Calculations on K2Cd2STeSe (space group Cm) (under biaxial strain of +1.5% in the (001) plane) with DFT (PBEsol) yield a mean atomic volume of 31.3 Å^3/atom.

Calculations on UPt4B (space group P6/mmm) (under biaxial strain of +0.5% in the (11-20) plane) with DFT-LDA yield a mean atomic volume of 15.6 Å^3/atom.

With MACE-MPA-0+D3(BJ) (machine-learned potential), we obtain for C2H8Cl2N4Se2Zn (space group P-1) a mean atomic volume of 14.5 Å^3/atom.

With r2SCAN+rVV10, we obtain for SbBSe (space group R-3m) (under biaxial strain of +4.5% in the (0001) plane) a mean atomic volume of 20.4 Å^3/atom.

Calculations on HfFe4Al8 (space group I4/mmm) (at 10 GPa) with PET-OMat-S (machine-learned potential) yield a mean atomic volume of 13.1 Å^3/atom.

In the lab, Sn (I41/amd) shows a volume of 27.05 Å³/atom (diffraction). Calculations on Sn (space group Pm-3n) with DFT (PBEsol) yield a mean atomic volume of 26.8 Å^3/atom.

Calculations on MgRh2CoC (space group P4/mmm) with r2SCAN meta-GGA yield a mean atomic volume of 12.4 Å^3/atom.

With rigid-ion Morse (force field), we obtain for TiGeO4 (space group I-4) (remark: doubtful) a mean atomic volume of 22.0 Å^3/atom.

With PET-OMAD-S+D3(BJ) (machine-learned potential), we obtain for ScZnGaO4 (space group R3m) (+2.4% biaxial strain in the (0001) plane) a mean atomic volume of 11.3 Å^3/atom.

Calculations on NiCo5Ge3 (space group P63/mcm) (at 6 GPa) with r2SCAN meta-GGA (remark: doubtful) yield a mean atomic volume of 11.1 Å^3/atom.

Calculations on Ta4RhNi (space group I422) with optB86b-vdW yield a mean atomic volume of 16.2 Å^3/atom.

With PET-MAD-S 1.6 (machine-learned potential), we obtain for Cd2Sn2AsSb3 (space group C2) (under biaxial strain of -2.25% in the (100) plane) a mean atomic volume of 32.5 Å^3/atom.

With SevenNet-0+D3(BJ) (machine-learned potential), we obtain for ScSiTe3 (space group R-3) a mean atomic volume of 28.2 Å^3/atom.

Calculations on Rh4Pd5 (space group I4/mmm) with r2SCAN meta-GGA yield a mean atomic volume of 14.4 Å^3/atom.

Calculations on Sn2SeTe (space group Cm) (-1% uniaxial strain along [100]) with r2SCAN+rVV10 yield a mean atomic volume of 29.8 Å^3/atom.

Experimentally, C22H10Cl4N2 (P-1) at ambient pressure has a volume of 12.57 Å³/atom (174 K, diffraction). With HSE06+D3, we obtain for C22H10Cl4N2 (space group P-1) (at 6 GPa) a mean atomic volume of 9.8 Å^3/atom.